berlinite (AlPO4): calculated and measured properties

Debye temperature
- calculated, r2SCAN: 496 K
- experiment: 492.5 K (α-quartz type, 298 K, from elastic constants, ultrasonic pulse)

C11
- calculated, r2SCAN: 67.7 GPa
- experiment: 64 GPa (experiment quoted from Chang)
- experiment: 64.9 GPa (experiment quoted from Sidek et al.)
- experiment: 67 GPa (berlinite, single crystal, approximately constant field)

Poisson's ratio
- calculated, r2SCAN: 0.12
- experiment: 0.09 (α-quartz type, 298 K, Hill average from single-crystal constants, ultrasonic pulse)

Bulk modulus
- calculated, r2SCAN: 33 GPa
- calculated, r2SCAN+rVV10: 38 GPa
- experiment: 29.3 GPa (berlinite, 298 K, adiabatic, constant electric field)
- experiment: 36 GPa (berlinite, single crystal, isothermal, pressure derivative assumed 4, static compression)

Volume
- calculated, SevenNet-0 (machine-learned potential): 13.77 Å³/atom
- calculated, SevenNet-l3i5 (machine-learned potential): 13.78 Å³/atom
- calculated, PET-OMat-S (machine-learned potential): 13.69 Å³/atom
- calculated, CHGNet 0.3.0 (machine-learned potential): 13.95 Å³/atom
- calculated, PBEsol: 13.2 Å³/atom
- calculated, PET-OMat-S+D3(BJ) (machine-learned potential): 12.94 Å³/atom
- calculated, PBE: 13.74 Å³/atom
- calculated, CHGNet 0.3.0+D3(BJ) (machine-learned potential): 12.81 Å³/atom
- calculated, MACE-MPA-0 (machine-learned potential): 13.95 Å³/atom
- calculated, LDA: 12.18 Å³/atom
- calculated, r2SCAN+rVV10: 12.53 Å³/atom
- calculated, r2SCAN: 12.93 Å³/atom
- calculated, MACE-MPA-0+D3(BJ) (machine-learned potential): 12.95 Å³/atom
- experiment: 12.86 Å³/atom (diffraction)

Lattice constant c
- calculated, r2SCAN: 10.97 Å
- calculated, PBEsol: 11.03 Å
- calculated, LDA: 10.87 Å
- experiment: 10.93 Å (low-quartz)
- experiment: 10.97 Å (berlinite, 298 K, X-ray diffraction)